Computed values

HSE predicts that a (100) slab of Sr2CoPtO6 (≈8 Å thick, O → S substitution at the outermost O sites) (remark: doubtful) has a computed band gap Eg of 0.5 eV.
GGA-PBEsol gives the (001) surface of Hf4TaN4 (I4/m) (6.8 Å film) a computed band gap Eg of 0.0 eV.
WC predicts that VW (Cmmm) has a computed band gap Eg of 0.0 eV.
HSE gives the (010) IrNi5 surface (Amm2) (thickness t = 7.6 Å) a computed band gap Eg of 0.0 eV.
r²SCAN gives the (010) surface of Fr2Na3Br5 (C2/m) (9.3 Å film) a computed band gap Eg of 4.4 eV.
evGW0@r2SCAN predicts that AuRhGeSeS3 (C2/m) has a computed band gap Eg of 1.0 eV.
LDA gives a two-dimensional crystal of tantalum diselenide (R-3m) (4-layer stack) a computed band gap Eg of 0.0 eV. As measured, bulk TaSe2 (P63/mmc) has a band gap of 0 eV (a metal, no gap).
HSE gives the (100) Mg2Zn3S4Se surface (Imm2) (thickness t = 7.8 Å) a computed band gap Eg of 3.5 eV.
GGA-PBEsol gives scheelite-type lutetium orthovanadate (I4_1/a) a computed band gap Eg of 2.5 eV. Experimentally, LuVO4 (I41/amd) has a band gap of 3.76 eV (optical absorption).
HSE gives the (100) Zr3TiMo2N6 surface (C2/m) (thickness t = 15.5 Å) a computed band gap Eg of 0.0 eV.
HSE gives the (110) TiNb3 surface (Fm-3m) (thickness t = 4.6 Å) a computed band gap Eg of 0.0 eV.
GGA-PBEsol gives the (010) β-sodium gallate surface (thickness t = 7.2 Å) a computed band gap Eg of 2.4 eV.
r²SCAN gives rock-salt calcium selenide (Fm-3m) a computed band gap Eg of 2.5 eV. Measurements on it find a band gap of 3.85 eV.
HSE predicts that a (100) slab of RuIr2Co (~8 Å thick ({110} of the parent tetragonal lattice), outermost Ru replaced by Pt) has a computed band gap Eg of 0.0 eV.
r²SCAN predicts that the (11-20) SrNiCu2 surface (R-3m) (thickness t = 6.2 Å) has a computed band gap Eg of 0.0 eV.
WC predicts that NbV4Fe5 (P4/mmm) has a computed band gap Eg of 0.0 eV.